Simulation summary

With r2SCAN+rVV10, we obtain for Hg3MoO6 [P-1] a theoretical band gap of 1.4 eV.
Calculations on Ca3GeN3 [R-3] with hybrid DFT (HSE06) yield a theoretical band gap of 1.3 eV.
Calculations on Cu2HgSiTe3Se [Cm] with hybrid DFT (HSE06) yield a theoretical band gap of 0.7 eV.
Calculations on PbSe [Cmcm] with hybrid DFT (HSE06) yield a theoretical band gap of 1.2 eV. In the lab, PbSe (phase not stated) shows a band gap of 0.26 eV (298 K, direct, at L, optical absorption).
With hybrid DFT (HSE06), we obtain for CaSnSe2 [P4/mmm] (remark: without spin-orbit coupling) a theoretical band gap of 0.0 eV.
Calculations on VSbO4 [Pnna] with DD-r2SCANH with spin-orbit coupling yield a theoretical band gap of 2.5 eV.
Calculations on CuIn5Te8 [P-42m] with hybrid DFT (HSE06) yield a theoretical band gap of 1.1 eV. Experimentally, CuIn5Te8 (alloy, I-42m) has a band gap of 0.94 eV (UV-vis absorption).
With DD-r2SCANH with spin-orbit coupling, we obtain for BaCdSbF [P4/nmm] a theoretical band gap of 0.9 eV.
With DFT (r2SCAN), we obtain for Ti2Sn3O10 [P-421m] a theoretical band gap of 2.3 eV.
Calculations on spinel AgIn5S8 (start: HSE06) with GW (G0W0@HSE06) yield a theoretical band gap of 1.3 eV. Measurements on AgIn5S8 (alloy, Fd-3m) find a band gap of 1.79 eV (300 K, optical absorption edge).
Calculations on LaAsTe [Pnma] with r2SCANh yield a theoretical band gap of 0.6 eV.
With r2SCAN+rVV10, we obtain for K2AgTaTe4 [Fddd] a theoretical band gap of 1.6 eV.
Calculations on Cd4BeIn2Te8 [I-4m2] with hybrid DFT (HSE06) yield a theoretical band gap of 1.5 eV.
Calculations on rhombohedral BiAlO3 [R3c] with an optimally tuned hybrid with spin-orbit coupling yield a theoretical band gap of 4.1 eV.
With DD-RSH-CAM with spin-orbit coupling, we obtain for BiZn2O2(AsO4) [Pnma] a theoretical band gap of 5.4 eV.
With hybrid DFT (HSE06), we obtain for InGa3N4 [Cm] a theoretical band gap of 2.2 eV. Measurements on InGa3N4 (alloy, P63mc) find a band gap of 2.55 eV (film, 105 nm, 295 K, optical transmission).